With r2SCAN+rVV10, we obtain for orthorhombic CsCuF4 in Cmc2_1 a volume per atom of 19.1 A^3/atom. When AgSbO3 (Fd-3m) is measured, the volume is 13.44 Å³/atom (298 K, diffraction). With r²SCAN, we obtain for AgSbO3 in F-43m a volume per atom of 13.6 A^3/atom. With r²SCAN, we obtain for tetragonal Zr3Se in P4/nmm a volume per atom of 22.1 A^3/atom. Calculations on orthorhombic LaThRu2 in Pmmn with r²SCAN yield a volume per atom of 22.6 A^3/atom. Calculations on Ti6GaC3 in P21/m with r²SCAN yield a volume per atom of 13.1 A^3/atom. With HSE, we obtain for monoclinic RuTaO5 in Cc a volume per atom of 11.3 A^3/atom. With HSEsol, we obtain for trigonal HgMo2Te4 in P-3m1 a volume per atom of 25.3 A^3/atom. In the lab, MnO2 (P42/mnm) shows a volume of 9.25 Å³/atom (diffraction). Calculations on orthorhombic MnO2 in Pbca with r²SCAN yield a volume per atom of 9.6 A^3/atom. Calculations on BeB2O4 in Pc with HSE yield a volume per atom of 7.1 A^3/atom. Calculations on trigonal Ca7ZnMn8Te8O48 in P312 with r2SCAN+U yield a volume per atom of 12.2 A^3/atom. With rev-vdW-DF2, we obtain for tetragonal Rb2Li2Cu2SeS2 in I-4m2 a volume per atom of 20.4 A^3/atom. With r²SCAN, we obtain for rhombohedral BaAgF6 in R-3m a volume per atom of 14.8 A^3/atom.